With DFT (PBEsol), we obtain for Cd4ZrCaSb4 (P2/m, No. 10) a mean atomic volume of 26.4 Å³/atom.
When ZnSe (F-43m) is measured, the volume is 22.76 Å³/atom (diffraction). Calculations on zincblende ZnSe (F-43m, No. 216) with DFT (PBE) yield a mean atomic volume of 23.6 Å³/atom.
Calculations on Cs2ClBr (P4/mmm, No. 123) (+2.4% (001) biaxial strain) with PBE+D3(BJ) yield a mean atomic volume of 39.0 Å³/atom.
With DFT (PBE), we obtain for VNbC2 (P-6m2) a mean atomic volume of 10.3 Å³/atom.
Calculations on 2H-SiGe (uniaxial strain ∥ [1-100]: -2.25%) with PET-MAD-S 1.6 (machine-learned potential) yield a mean atomic volume of 21.1 Å³/atom.
Calculations on PdNi (R-3m, No. 166) with PET-OMat-S (machine-learned potential) yield a mean atomic volume of 13.3 Å³/atom.
With PET-OMAD-S (machine-learned potential), we obtain for Sc4Y3N7 (C2/m, No. 12) (C2/m-type order, 43% pairs of dissimilar atoms) a mean atomic volume of 12.5 Å³/atom.
In the lab, NbN (P-6m2) shows a volume of 10.44 Å³/atom (diffraction). With PET-MAD-S 1.6 (machine-learned potential), we obtain for WC-type NbN a mean atomic volume of 11.0 Å³/atom.
Calculations on Na2HCl (R-3m, No. 166) with DFT (PBE) yield a mean atomic volume of 19.0 Å³/atom.
With PET-MAD-S 1.6 (machine-learned potential), we obtain for TaSrNO2 (Pmc21, No. 26) a mean atomic volume of 13.3 Å³/atom.
With PET-OMat-S (machine-learned potential), we obtain for Zr3HfO8 (Pmm2, No. 25) (-2% (100) biaxial strain) a mean atomic volume of 11.2 Å³/atom.
Experimentally, CaF2 (Fm-3m) has a volume of 13.59 Å³/atom (diffraction). Calculations on CaF2 (Fm-3m) with DFT (PBEsol) yield a mean atomic volume of 13.3 Å³/atom.
Experimentally, unstrained WS2 (P63/mmc) has a volume of 17.68 Å³/atom (diffraction). Calculations on WS2 (P63/mmc) (+2.4% uniaxial strain along [11-20]) with PBE+D3(BJ) yield a mean atomic volume of 17.7 Å³/atom.
Experiment gives unstrained BN (P63/mmc) a volume of 9.04 Å³/atom (diffraction). Calculations on BN (P63/mmc, No. 194) (+1% (0001) biaxial strain) with DFT-LDA yield a mean atomic volume of 8.8 Å³/atom.
With DFT-LDA, we obtain for VGe2Sb (R3m, No. 160) (+3.6% (0001) biaxial strain) a mean atomic volume of 19.7 Å³/atom.
Calculations on MoWNb2S8 (Cm, No. 8) (-1.2% (100) biaxial strain) with PBE+D3(BJ) yield a mean atomic volume of 17.4 Å³/atom.